{"formula": "trigonal C3Ge3Si8Sn2", "sg": "No. 156", "case": "+1% uniaxial strain along [0001]", "xc": "r²SCAN", "atomic volume [Å³/atom]": 18.6}
{"formula": "hexagonal Hf3P2S3", "sg": "No. 189", "case": "+1.2% uniaxial strain along [11-20]", "xc": "SevenNet-l3i5 (machine-learned potential)", "atomic volume [Å³/atom]": 19.4}
{"formula": "tetragonal barium lead titanium oxide Ba4PbTi5O15", "sg": "No. 123", "case": "+1.5% biaxial strain in the (001) plane", "xc": "PET-MAD-S 1.6 (machine-learned potential)", "atomic volume [Å³/atom]": 12.9}
{"formula": "tetragonal gallium aluminum phosphide Ga3AlP4", "sg": "No. 115", "xc": "PET-OMAD-S (machine-learned potential)", "atomic volume [Å³/atom]": 20.2}
{"formula": "cubic Co-Mg compound Co2Mg11", "sg": "No. 217", "xc": "GGA-PBEsol", "atomic volume [Å³/atom]": 19.0}
{"formula": "monoclinic titanium niobium molybdenum sulfide Ti2NbMoS8", "sg": "No. 12", "case": "-1% biaxial strain in the (100) plane", "xc": "CHGNet 0.3.0 (machine-learned potential)", "atomic volume [Å³/atom]": 19.0}
{"formula": "Pt2Pd2GeSi3", "sg": "Pm", "case": "-3% uniaxial strain along [001]", "xc": "PET-MAD-S 1.6 (machine-learned potential)", "atomic volume [Å³/atom]": 15.1}
{"formula": "Mg2PbSbBr3", "sg": "P4/mmm", "xc": "LDA", "atomic volume [Å³/atom]": 28.3}
{"formula": "HfTaGeO6", "sg": "Imm2", "case": "at 10 GPa", "xc": "GGA-PBEsol", "atomic volume [Å³/atom]": 9.8}
{"formula": "monoclinic titanium platinum ruthenium silicide Ti4Pt3RuSi8", "sg": "No. 6", "xc": "PET-OMat-S (machine-learned potential)", "atomic volume [Å³/atom]": 15.6}
{"formula": "hexagonal manganese(II) telluride (MnTe)", "sg": "No. 194", "case": "at 3 GPa", "xc": "GGA-PBE", "atomic volume [Å³/atom]": 21.7, "experiment": "MnTe (P63/mmc) at ambient pressure: volume = 25.25 Å³/atom (diffraction)"}
{"formula": "monoclinic ruthenium cobalt silicide RuCo3Si8", "sg": "No. 12", "case": "at 4.5 GPa", "xc": "GFN1-xTB (tight binding)", "atomic volume [Å³/atom]": 14.0}